First-principles data

| Compound | Symmetry | System | Theory | Remark | Result | measured |
|---|---|---|---|---|---|---|
| rhombohedral indium(II) selenide | - | 2D sheet, 1 layer | MS2 | - | E_vac − E_CBM 4.22 eV | InSe (layered, R3m): electron affinity = 4.45 eV (few layers) |
| (1 1 0)-oriented NaCl-type sodium hydride surface | - | 8.5 Å film | PBE | - | specific surface energy 0.46 J/m^2 | - |
| Ti3CoPt2GeSi2 | Amm2 | - | PET-OMat-S (machine-learned potential) | - | compression modulus 174 GPa | - |
| cubic ordered GaAs0.75P0.25 | #215 | - | GFN1-xTB (tight binding) | - | compression modulus 60 GPa | - |
| orthorhombic BaTiO3 (barium metatitanate) | #38 | neutral V(O) (next to 1 Ti), 30-atom cell | PBE | doubtful: the moment doesn't fit the electron count, so bands are partly filled on this k-mesh | net μ_spin per cell 1.205 Bohr magnetons; max. atomic spin moment m_s 0.114 Bohr magnetons | - |
| monoclinic Cd3ZnS2Se2 | #8 | - | PBE | - | cell parameter a 13.99 Å; lattice constant b 4.176 Å; length of lattice vector c 7.287 Å; mass density 4.949 g/cm³; mean nearest-neighbour (NN) spacing 2.507 Å; β (conventional cell) 100.0 ° | - |
| (11-20)-oriented hexagonal Ca3SSe2 surface | #187 | 4.1 Å film | PBE | - | E_vac − E_CBM 2.79 eV | - |
| rhombohedral Fe3Co3O8 | #166 | neutral V(Co) (6-fold site), 28-atom cell | PBEsol | - | average DOS within approximately ±0.4 eV of the Fermi level 0.752 states/eV per atom; spin polarisation in the vicinity of the Fermi level -70.93 %; net μ_spin per cell 21 Bohr magnetons; max. atomic spin moment m_s 2.303 Bohr magnetons | - |
| (0 0 1)-oriented tetragonal moly disilicide surface | - | 7.8 Å film | PET-MAD-S 1.6 (machine-learned potential) | - | specific surface energy 2.08 J/m^2 | - |
| GeCr2SiSe6 | - | neutral Ge(Cr) in a sheet, 30-atom cell | PBEsol | doubtful: the moment doesn't fit the electron count, so bands are partly filled on this k-mesh | net μ_spin per cell 14.5 Bohr magnetons; max. atomic spin moment m_s 2.812 Bohr magnetons | - |
| InP (indium monophosphide) | - | (110)-oriented film, about 8 Å thick, with Sb for the outermost P | PBE | - | mean nearest-neighbour (NN) spacing 2.607 Å; thickness t measured between outermost atomic centres 7.620 Å; distance from a substituted site to the nearest host atom in the film 2.776 Å | - |
| tetragonal BaZrO3 (barium zirconium oxide) | #140 | neutral V(O) (site 1 of 2), 30-atom cell, from the pure elements | MACE-MPA-0 (machine-learned potential) | - | formation energy 6.07 eV | - |